Simulation summary

| Formula | Space group | System | measured | Theory | Volume [Å³/atom] |
|---|---|---|---|---|---|
| Ge2La2Se | R-3m, #166 | - | - | LDA | 24 |
| mercury telluride | P42/mnm, #136 | +0.5% biaxial strain in the (001) plane | unstrained HgTe (F-43m): volume 33.70 Å³/atom (diffraction) | PBE0 | 37 |
| AuInO2 | P63/mmc, #194 | - | - | LDA | 14 |
| InAl4PAs4 | R3m | - | - | MS2 | 23 |
| Hf4PdPt | P4/mmm, #123 | -1.2% uniaxial strain along [001] | - | r2SCAN+SOC | 19 |
| Mg3O4Zn | P-6m2, #187 | +3% uniaxial strain along [11-20] | - | vdW-DF-cx | 12 |
| CdWS4 | I41/a | - | - | r2SCAN | 27 |
| theta-alumina | - | at 6 GPa | Al2O3 (C2/m) at ambient pressure: volume 9.37 Å³/atom (diffraction) | rigid-ion Morse (force field) | 9 |
| Ga3PSb2 | P3m1, #156 | - | - | PBEsol | 26 |
| GeLaPRu2 | I4mm, #107 | -1% biaxial strain in the (001) plane | - | mBEEF | 17 |
| BiLa4O4Sb | Cmmm, #65 | - | - | r2SCAN | 23 |
| BiCuS4Zr | Imma, #74 | - | - | HSE06 | 23 |